Simulation summary

| compound | symmetry | case | theory | remark | result | experiment |
|---|---|---|---|---|---|---|
| hexagonal Al4SiC4 | - | +1.5% [11-20] uniaxial strain | r2SCAN | - | unit-cell parameter c 21.66 Å; density 3.005 g/cm3; mean nearest-neighbour distance 1.937 Å; minimum first-shell coordination distance d_min of Al 1.909 Å; average transverse strain -0.295 % | unstrained Al4SiC4 (hexagonal, P63mc): density 3.03 g/cm³; unstrained Al4SiC4 (hexagonal wurtzite-type Al4SiC4, P63mc): a = 3.281, c = 21.704 Å (single crystal, XRD and TEM) |
| TlCu3O2 | P2 | at p = 5 GPa | r2SCAN | - | unit-cell parameter c 10.46 Å; density 8.021 g/cm3; mean nearest-neighbour distance 1.942 Å; volume change -8.466 % | - |
| CsNdO2 | R-3m | at p = 2 GPa | PBEsol | doubtful | unit-cell parameter c 20.14 Å; minimum first-shell coordination distance d_min of O 2.362 Å; longest O bond length in the first coordination shell 2.362 Å; volume change -2.453 % | - |
| γ-InSe | R3m | -1.6% uniaxial strain along [11-20] | r²SCAN+D3(BJ) | - | unit-cell parameter c 25.42 Å; density 5.481 g/cm3; mean nearest-neighbour distance 2.637 Å; minimum first-shell coordination distance d_min of In 2.637 Å; longest In bond length in the first coordination shell 2.785 Å; average transverse strain 0.446 % | unstrained InSe (rhombohedral, R3m): density 5.53 g/cm³; unstrained InSe (γ-3R, R3m): a = 4, c = 24.946 Å (single crystal) |